First-principles data

[DFT (PBE)] fluorite-type PtAl2 [Fm-3m] (remark: doubtful: it includes the strain energy of another functional's geometry): formation enthalpy = -0.89 eV per atom; vs experiment: formation enthalpy -252 kJ/mol, or -0.8706 eV/atom (quoted from the de Boer and Pretorius compilations)
[SCAN] Al3InN4 [P-43m], neutral N interstitial, 32-atom cell (remark: doubtful): computed largest energy gap near the Fermi level = 1.410 eV
[HSE06@PBE] monoclinic HfO2(010) surface, 10.3 Å slab: computed minimum direct band gap = 3.284 eV; vs experiment: bulk HfO2 (monoclinic, P21/c): smallest direct gap 5.61 eV (powder, 300 K, diffuse reflectance)
[HSE06 hybrid DFT] Na8TiSn3O12 [C2] (remark: doubtful: it includes the strain energy of another functional's geometry): excess enthalpy over a mechanical mixture of C2/c Na2TiO3 and C2/c Na2SnO3 = 12.61 meV atom⁻¹
[PBE+D3] chalcopyrite AgInSe2 [I-42d], (110) surface, 8.6 Å film (remark: doubtful: it includes the strain energy of another functional's geometry): γ_surf = 0.51 J/m²
[revPBE] KO3Cl phase II [R3m], Ba substituting for K, 1 in 7: largest on-site spin moment = 0.046 Bohr magnetons
[DFT (PBEsol)] PbSb2O6-type SrSb2O6 [P-31m], (10-11) surface, 10.5 Å film: computed energy band gap = 2.19 eV; vs experiment: bulk SrSb2O6 (P-31m): band gap 5.0 eV (powder, optical)
[DFT (PBE)] Ti2Si2N4SO [Cm] (remark: doubtful): directionally averaged hole effective mass (harmonic mean) = 1.253 mₑ
[PET-OMat-S (machine-learned potential)] FeCoPtNi [Pmmm]: Voigt–Reuss–Hill shear modulus = 96.27 GPa, Young's modulus (Voigt–Reuss–Hill average) = 244.8 GPa
[DFT (PBE)] IrTe2(110) surface [C2/m], 9.3 Å slab: work function = 4.91 eV; vs experiment: IrTe2 (P-3m1): work function 5.3 eV (single crystal, (001) face, 298 K, photoemission secondary-electron edge)
[PET-OMAD-S+D3(BJ) (machine-learned potential)] Sb2Se3 [Pnma], nanosheet, 2L: cleavage energy = 0.85 J/m²
[r²SCAN+rVV10] WMoTe4 [Cm], sheet, 4 layers (remark: doubtful): E_vac − E_VBM = 4.98 eV
[optB88-vdW] Ge6Si [P1], Al_{Ge} center (site 1 of 12), 1/24 substitution (remark: doubtful: it includes the strain energy of another functional's geometry): substitution energy E_sub = 0.03 eV
[DFT (PBE)] MoN(10-10) surface [P6_3/mmc], 5.0 Å slab: work function = 4.43 eV; vs experiment: MoN (phase not stated): work function 5.33 eV (capacitor top electrode material)
[DFT (PBEsol)] Ir, (001) film, about 10 Å thick, with Pt for the outermost Ir: density of states within about 0.2 eV of the Fermi energy = 1.177 states/eV per atom
[WC] TaP [P-6m2], Zr_{Ta} center, -1.2% (0001) epitaxial strain, dopant fraction 1/18 (remark: doubtful: it includes the strain energy of another functional's geometry): substitution energy E_sub = -0.21 eV